Computed values

PBEsol run on KNaBeGeCl6 [R3], -1% biaxial strain in the (0001) plane finished: calculated energy gap = 3.95 eV
MS1 run on beta-gallium(II) sulfide [P63/mmc], -1.5% uniaxial deformation along [11-20] finished: conduction-band effective mass = 0.50 m0
PBEsol run on Sr3Ag2Zn2As4 [P-3m1] finished: atomic volume = 23.4 A^3/atom
r²SCAN run on NaP3O8 [C2/m] finished: atomic volume = 10.9 A^3/atom
PBEsol run on A15 V3Al, +1% equibiaxial strain in (001) (remark: doubtful) finished: total energy per atom referenced to zero strain = -3.413 meV atom⁻¹
PBEsol run on Zr2AlO5 [Cmcm] finished: calculated energy gap = 0.00 eV
r2SCAN+D3(BJ) run on C5H9NO3S [P1] finished: lowest zone-center optical phonon frequency (negative if imaginary) = 76.25 cm-1
r²SCAN run on Ga2B3N3P2 [I-4m2] finished: heat of formation = -0.21 eV/atom
HSE06 run on URh2Ge2 [P4/nmm] (remark: not the ground state) finished: near-Fermi-level density of states (DOS, window half-width ≈ 0.2 eV) = 0.347 states/eV per atom, spin polarisation in the vicinity of the Fermi level = 8.44 %, largest local magnetic moment (spin contribution) = 2.151 Bohr magnetons
SevenNet-l3i5 (machine-learned potential) run on Ta8Co [I4/mmm], -2% equibiaxial strain in (001) finished: atomic volume = 17.2 A^3/atom
r²SCAN run on SrCaMg2Ag4 [Pmm2], +2.4% equibiaxial strain in (010) finished: maximum distance from Ca to its first-shell neighbors = 3.999 Å, ε_zz (z normal to the (010) plane) = -1.841 %
HSE06 run on Li6TaBiO8 [Fmm2], ε = -3% along [010], all other strain components zero (remark: doubtful) finished: harmonic average of the effective mass of holes over crystal directions = 2.757 m0
PBEsol run on Mn4NiCu5 [P3m1] (remark: not the ground state; doubtful) finished: atomic volume = 10.9 A^3/atom
PET-OMat-S (machine-learned potential) run on AlB2-type plutonium diboride, +1% uniaxial deformation along [0001] (remark: not the ground state) finished: total energy per atom referenced to zero strain = 0.827 meV atom⁻¹, uniaxial stress σ (positive in tension) = 2.201 GPa
HSE06 run on ScPt6Ag [P4/mmm], +0.8% equibiaxial strain in (001) finished: near-Fermi-level density of states (DOS, window half-width ≈ 0.2 eV) = 0.770 states/eV per atom, total energy per atom referenced to zero strain = 1.862 meV atom⁻¹, average in-plane normal stress (+ tensile, − compressive) = 1.971 GPa
r²SCAN run on Ta5Nb3Mn4In4 [I4mm], at 7.5 GPa finished: unit cell dimension a = 5.833 Å, lattice parameter c = 15.31 Å, crystallographic density D_x = 11.87 g/cc, ⟨d_NN⟩ = 2.663 Å, distance from niobium to the closest atom in its first coordination shell = 2.589 Å, maximum distance from Nb to its first-shell neighbors = 3.118 Å
r2SCAN+rVV10 run on ZrMo2SnTe8 [P2/m], at 4 GPa finished: atomic volume = 26.1 A^3/atom
rVV10 run on UGe3 [Pm-3m] finished: atomic volume = 19.3 A^3/atom; vs experimental value: volume 18.60 Å³/atom (diffraction)
PET-OMat-S (machine-learned potential) run on NbW4Mo5 [P4/mmm] finished: elastic constant C44 = 107.0 GPa, Poisson's ratio from the Hill-averaged bulk and shear moduli = 0.299, longitudinal sound velocity v_l (polycrystalline) = 5.601 km s⁻¹, S-wave velocity of the polycrystalline material = 3.001 km s⁻¹, Debye temperature from elastic wave velocities = 394.7 K
GFN1-xTB (tight binding) run on Ge5Si4C [Imm2], +0.5% biaxial strain in the (001) plane finished: atomic volume = 20.3 A^3/atom
r²SCAN run on Sc2Pd3Ag [P4mm] finished: heat of formation = -0.71 eV/atom
MS2 run on Sn2GeC [P-6m2] (remark: doubtful: it includes the strain energy of another functional's geometry) finished: heat of formation = 0.68 eV/atom
r²SCAN run on Ta2Pt2S6TeSe [Cm] (remark: doubtful: it includes the strain energy of another functional's geometry) finished: heat of formation = -0.66 eV/atom
MACE-MPA-0+D3(BJ) (machine-learned potential) run on C19H15NO6S4 [P-1], under 0.5 GPa (remark: without LO-TO splitting) finished: ω_max(Γ) = 3143 cm-1